DFT results

DFT-PBE gives hcp platinum (P63/mmc, no. 194) an electronic DOS in a window of about ±0.4 eV centered on the Fermi energy of 1.639 states/eV per atom.

DFT-HSE06 gives a two-dimensional structure of GeSc2Se2Te2 (two layers, turned 180°, Se over Se) (remark: doubtful: the step to a band edge, which was taken from another method's bands, may not hold here) a vacuum work function of 5.50 eV.

DFT-PBEsol predicts that Mn2FeCoPt2Ni2 (P4mm, no. 99) (1 + 1 superlattice) has a volume per atom of 12.4 A^3/atom.

WC predicts that HfZrCN (C2/m, no. 12) (1 + 1 superlattice) has an enthalpy of formation of -1.65 eV per atom.

PBE0@PBE gives a two-dimensional structure of HfSSe (two layers, parallel, S over S) (remark: doubtful) an ionisation energy of 6.54 eV.

PET-OMat-S (machine-learned potential) gives Al4P2AsSb (I-4) an enthalpy of formation of -0.44 eV per atom.

DFT-HSE06 predicts that a sheet of BiSbTe3 (two layers, parallel, Te over Te) (remark: doubtful) has an ionisation energy of 5.10 eV.

PET-OMat-S+D3(BJ) (machine-learned potential) predicts that a two-dimensional structure of ordered AlTe0.5Se0.5 (two layers, parallel, Se over Al) has an interlayer binding energy of the bilayer of 0.270 J m⁻².

PET-OMAD-S (machine-learned potential) gives ordered AlSb0.5As0.5 (P-4m2, no. 115) (1 + 1 superlattice) a volume per atom of 25.9 A^3/atom.

DFT-PBE gives ordered Ga0.5Al0.5As0.5P0.5 (R3m, no. 160) (4 + 4 superlattice) a volume per atom of 22.2 A^3/atom.

PBE+D3(BJ) predicts that ZrBr2Cl2 (P2, no. 3) (2 + 2 superlattice) (remark: doubtful) has a harmonic mean of the directional hole effective masses of 2.219 m₀.

PET-OMat-S (machine-learned potential) predicts that ordered Mo0.5W0.5N (P3m1, no. 156) (2 + 2 superlattice) has an enthalpy of formation of -0.39 eV per atom.

DFT-PBE gives Fe2Pt4CuNi (Pmma) (2 + 2 superlattice) a mass density of 15.15 g cm⁻³, a mean distance to the closest neighbouring atom of 2.663 angstrom, a lattice constant a of 5.523 angstrom, a unit-cell edge length b of 3.642 angstrom, a unit-cell parameter c of 11.05 angstrom and a mean interatomic distance between nickel and its 12 nearest neighbouring atoms of 2.692 angstrom.

DFT-PBEsol gives AgCuNiSn (Pm) (2 + 2 superlattice) an electronic DOS in a window of about ±0.4 eV centered on the Fermi energy of 0.443 states/eV per atom.

PET-OMat-S (machine-learned potential) gives WCo2Al (P4/mmm, no. 123) an enthalpy of formation of -0.14 eV per atom.

MS2 predicts that ordered ZrTaSi1.5Ge0.5 (Pm, no. 6) (remark: doubtful: it includes the strain energy of another functional's geometry) has an enthalpy of formation of -0.32 eV per atom.

PBE+D3(BJ) predicts that ordered CsPbBr1.5Cl1.5 (R-3m, no. 166) (2 + 2 superlattice) (remark: doubtful: it includes the strain energy of another functional's geometry) has an enthalpy of formation of -1.57 eV per atom.

PET-OMat-S (machine-learned potential) predicts that Ti2TaCrC2 (P63/mmc, no. 194) has an enthalpy of formation of -0.48 eV per atom.

DFT-PBEsol gives A-type Y2O3 (P-3m1) a mass density of 5.660 g cm⁻³, a mean distance to the closest neighbouring atom of 2.257 angstrom, a lattice constant a of 3.637 angstrom, a unit-cell parameter c of 5.783 angstrom and a mean interatomic distance between yttrium and its 7 nearest neighbouring atoms of 2.356 angstrom. Measurements on Y2O3 (cubic, Ia-3) find a density of 5.03 g/cm³ (theoretical density).

DFT-HSE06 predicts that a sheet of Cr2S2Se has a max. atomic spin moment ms of 3.311 μ_B.

DFT-PBEsol gives hexagonal Na3Bi (P63/mmc) a lattice constant a of 5.407 angstrom, a unit-cell parameter c of 9.622 angstrom, a mass density of 3.789 g cm⁻³, a mean distance to the closest neighbouring atom of 3.161 angstrom and a mean interatomic distance between bismuth and its 11 nearest neighbouring atoms of 3.349 angstrom. In experiments on Na3Bi (P63/mmc), a = 5.45, c = 9.66 Å (Na3As type) and the density is 3.7 g/cm³ (hexagonal, calculated density).

DFT-PBE gives ordered Hg0.5Mg0.25Zn0.25Se0.5Te0.5 (Pmm2, no. 25) (1 + 1 superlattice) a mass density of 6.053 g cm⁻³, a mean distance to the closest neighbouring atom of 2.661 angstrom, a lattice constant a of 4.435 angstrom, a unit-cell edge length b of 4.462 angstrom, a unit-cell parameter c of 12.53 angstrom and a mean interatomic distance between zinc and its 4 nearest neighbouring atoms of 2.619 angstrom.

r2SCAN+rVV10 gives a two-dimensional structure of InTe (indium monotelluride) (two layers, parallel, Te over In) an electron affinity (EA) of 4.00 eV.

PBE+D3 predicts that a two-dimensional structure of SnTe2 (tin ditelluride) (two layers, parallel, Te over a deeper Te) (remark: doubtful) has an electronic DOS in a window of about ±0.2 eV centered on the Fermi energy of 0.474 states/eV per atom.

DFT (LDA) predicts that a two-dimensional structure of HfSe2 (hafnium diselenide) (two layers, parallel, Se over Se) has an electron affinity (EA) of 5.34 eV.

rev-vdW-DF2 predicts that a two-dimensional structure of GeSe (germanium monoselenide) (two layers, turned 180°, Ge over Ge) has a calculated minimum direct band gap of 1.489 eV.

PET-OMat-S (machine-learned potential) gives TmFe2SiGe (I4mm) (1 + 1 superlattice) a volume per atom of 15.2 A^3/atom.

PBE+D3 gives a two-dimensional structure of CdBr2 (cadmium(II) bromide) (two layers, parallel, Br over a deeper Br) an ionisation energy of 7.18 eV.

MACE-MPA-0+D3(BJ) (machine-learned potential) predicts that orthorhombic silicon disulfide (Ibam, no. 72) has a volume per atom of 24.2 A^3/atom. In the lab, it shows a volume of 24.96 Å³/atom (diffraction).

rev-vdW-DF2 gives ZrTiGe2 (Amm2) an electronic DOS in a window of about ±0.4 eV centered on the Fermi energy of 0.533 states/eV per atom.

DFT-PBE gives K2SeBr6 (potassium hexabromoselenate) (Fm-3m, no. 225) an electron effective mass m* of 0.39 m₀.

LAK gives MoWO6 (R-3m) (2 + 2 superlattice) (remark: doubtful) a harmonic mean of the directional hole effective masses of 1.690 m₀.